Computed values

CaSbNO2 (Ima2)
functional: PBEsol
ΔE$_f$: -1.4 eV per atom

CGe$_2$Sn (R3m)
functional: LDA
ΔE$_f$: 0.5 eV per atom

Mo$_4$Nb$_3$V (P4/mmm)
functional: r2SCAN
calculated band gap: 0.0 eV

Ag$_2$In$_4$Y (P4/mmm)
functional: HSE06
density of states within about 0.2 eV of the Fermi energy: 0.362 states/eV per atom

HfPdRhSn (F-43m)
functional: HSE06
volume: 17 Å3/atom

HfIr$_2$Mg (Fm-3m)
functional: optB88-vdW
remark: without LO-TO splitting
top zone-centre optical mode: 318 cm-1

S$_2$Se$_4$Zr$_3$ (P-3m1), -2% biaxial strain in the (0001) plane
functional: r2SCAN+D3(BJ)
perpendicular strain ε$_⊥$ along the (0001) normal: 0.861 %

GaGeKS$_3$Se (P1)
functional: PET-OMAD-S+D3(BJ) (machine-learned potential)
bulk modulus K: 24 GPa

Ta$_2$O$_5$ (tantala) (Cmmm), +5.4% shear strain between [100] and [010]
functional: PBEsol
remark: without LO-TO splitting
top zone-centre optical mode: 849 cm-1

HgMg$_3$S$_4$ (Cmmm)
functional: PBEsol on HSE06 bands + spin-orbit coupling
spherically averaged electron mobility μ$_n$ (300 K): 158.0 cm² V⁻¹ s⁻¹
directionally averaged hole mobility at 300 K: 18.27 cm² V⁻¹ s⁻¹

HfSi5C6 (R3)
functional: rMS-RPBEl
calculated smallest valence-to-conduction band gap at the same k-point: 2.283 eV

AlBr$_2$ (C2/m)
functional: PBEsol+D4
remark: doubtful: it relaxed to a cell whose proportions differ from the given one's by over 8%; without LO-TO splitting
top zone-centre optical mode: 462 cm-1

NbSe$_8$Ta$_3$ (R-3m)
functional: vdW-DF-cx
ΔE$_f$: -0.8 eV per atom

HInSe (P-1)
functional: rVV10
ρ: 4.515 g/cc
average nearest-neighbor distance ⟨d$_{NN}$⟩: 2.149 angstrom
unit-cell parameter a: 3.939 angstrom
b: 5.909 angstrom
cell parameter along the c axis: 6.440 angstrom
average first-shell bond length around the In site: 2.897 angstrom

Hf$_3$SSe$_2$Te$_3$ (P1)
functional: rVV10
ΔE$_f$: -1.1 eV per atom

rock salt tin arsenide (Fm-3m), at 4 GPa
functional: PBEsol
ν (Hill average): 0.317
polycrystalline P-wave velocity: 4.463 km s⁻¹
aggregate shear-wave velocity V$_S$: 2.312 km s⁻¹
Debye temperature Θ$_D$ from the average sound velocity: 274.0 K
experiment: SnAs (Fm-3m) at ambient pressure: Debye temperature = 204 K (single crystal, calorimetric, T^3 term of low-temperature specific heat)